{"formula": "ZrNi5", "sg": "#191", "xc": "DFT (r2SCAN)", "enthalpy of formation [eV atom⁻¹]": -0.27, "experiment": "ZrNi5 (F-43m): formation enthalpy -210 kJ/mol"}
{"formula": "Hf2WB6", "sg": "P6/mmm", "xc": "DFT (r2SCAN)", "enthalpy of formation [eV atom⁻¹]": -0.73}
{"formula": "Ca5Rh2Ag", "sg": "#140", "xc": "DFT (r2SCAN)", "enthalpy of formation [eV atom⁻¹]": -0.35}
{"formula": "Cs2NaAsCl6", "sg": "#225", "xc": "r²SCAN+rVV10", "enthalpy of formation [eV atom⁻¹]": -1.78}
{"formula": "KH3Cl4", "sg": "R-3c", "xc": "DFT (r2SCAN)", "enthalpy of formation [eV atom⁻¹]": -1.02}
{"formula": "TlTiHF6", "sg": "#1", "xc": "DFT (r2SCAN)", "enthalpy of formation [eV atom⁻¹]": -2.88}
{"formula": "Fr2Rb5O2Br3", "sg": "#139", "xc": "r²SCAN+rVV10", "enthalpy of formation [eV atom⁻¹]": -1.57}
{"formula": "MgZn4Co6O16", "sg": "#8", "xc": "r²SCAN+U", "enthalpy of formation [eV atom⁻¹]": -1.34}
{"formula": "Ce4TiO4Se4", "sg": "#12", "xc": "DFT (r2SCAN)", "enthalpy of formation [eV atom⁻¹]": -2.93}
{"formula": "MgIr2Ga3", "sg": "#65", "xc": "DFT (r2SCAN)", "enthalpy of formation [eV atom⁻¹]": -0.46}
{"formula": "NiAu5In4", "sg": "#12", "xc": "DFT (r2SCAN)", "enthalpy of formation [eV atom⁻¹]": -0.20}
{"formula": "LaSnTe3", "sg": "#12", "xc": "r²SCAN+rVV10", "enthalpy of formation [eV atom⁻¹]": -0.99}
{"formula": "YbTaO4 (ytterbium tantalate)", "sg": "#15", "xc": "DFT (r2SCAN)", "enthalpy of formation [eV atom⁻¹]": -3.36}
{"formula": "V3Ir7", "sg": "#12", "xc": "DFT (r2SCAN)", "enthalpy of formation [eV atom⁻¹]": -0.52}
{"formula": "Cs4AuHF2", "sg": "#10", "xc": "r²SCAN+rVV10", "enthalpy of formation [eV atom⁻¹]": -1.55}
{"formula": "AgGa", "sg": "#62", "xc": "DFT (r2SCAN)", "enthalpy of formation [eV atom⁻¹]": 0.02}